DFT results

| crystal | space group | case | measured | functional | remark | result |
|---|---|---|---|---|---|---|
| Cu2NiF6 | P21/c | - | - | a study of an altermagnet's splitting in HSE06 (with r2SCAN's k-mesh correction) | from a coarse k-mesh | mean altermagnetic splitting in HSE06 0.037 eV |
| Tl2HgTe4 | Fddd | - | - | HSE06 | - | calculated band gap 0.00 eV |
| ZrOs3 | Pm-3m | - | - | r2SCAN | - | energy of formation -0.02 eV/atom |
| NbFeB | I41/amd | - | - | r2SCAN | - | largest atomic moment 2.57 μB; magnetisation 0.72 T; size of the spin polarisation at Fermi level 8 %; lead of parallel spins over the best other order 52 meV per magnetic atom |
| CsV2O5 | Ama2 | - | - | r2SCAN+U | - | energy of formation -2.42 eV/atom |
| NaY2C | P63/mmc | - | - | r2SCAN | - | volume 26.6 Å³/atom |
| Li2FeO3 | R3 | - | - | r2SCAN+U | - | density 3.78 g/cm³; energy above competing phases 71 meV/atom |
| α-AgGaO2 | R-3m | - | - | HSE06 | - | energy of formation -1.28 eV/atom |
| ZnHf3P2N8 | R-3m | - | - | r2SCAN | - | net moment 0.00 μB/atom |
| ThVF6 | Fm-3m | - | - | r2SCAN+U | - | density 4.11 g/cm³; energy above competing phases 89 meV/atom |
| Mn4Sb3As | P63/mmc | - | - | r2SCAN | - | net moment 1.87 μB/atom |
| K3Fe4(PO4)4 | P1 | - | - | r2SCAN | - | volume 15.2 Å³/atom |
| NiSiSe | P213 | - | - | PBE | - | bulk modulus 114 GPa |
| C15 ZrFe2 | Fd-3m | - | volume = 14.83 Å³/atom (diffraction) | PBE | - | volume 14.5 Å³/atom |
| Li2HoSb | Fm-3m | - | - | r2SCAN | 4f moments left out | net moment 0.00 μB/atom |
| Fe2Hf3Ta2O13 | Cm | - | - | PBE | - | largest atomic moment 3.34 μB; magnetisation 0.00 T; lead of parallel spins over the best other order -6 meV per magnetic atom |
| Co5H | C2221 | - | - | r2SCAN | - | largest atomic moment 1.79 μB; magnetisation 1.81 T; size of the spin polarisation at Fermi level 61 %; lead of parallel spins over the best other order 135 meV per magnetic atom |
| FeOCl·2H2O | C2/c | - | - | r2SCAN+rVV10 | - | energy of formation -1.14 eV/atom |
| LiPbBr3 | Pnma | gap: HSE06, wavelength: 589, thickness: 500 | - | PBE with spin-orbit coupling, by independent particles and with the shift to HSE06's gap, at long wavelengths | - | long-wave refractive index by independent particles with spin-orbit coupling 2.30; long-wave birefringence by independent particles with spin-orbit coupling 0.070 |
| BeClF | I-4 | - | - | r2SCAN | - | energy of formation -2.55 eV/atom |
| WC-type NbN | P-6m2 | - | - | derived from the RPA on formation and cohesion (on PBEsol's orbitals) | - | formation energy per N atom by the RPA -2.42 eV |
| Hf2Rh3Si2 | Pbam | - | - | PBE | - | volume 15.7 Å³/atom |
| Ge-IV | - | - | - | HSE06 | - | calculated band gap 0.00 eV |
| KSi2N3 | Cmc21 | - | - | r2SCAN | - | shear modulus 134 GPa; Young's modulus 328 GPa |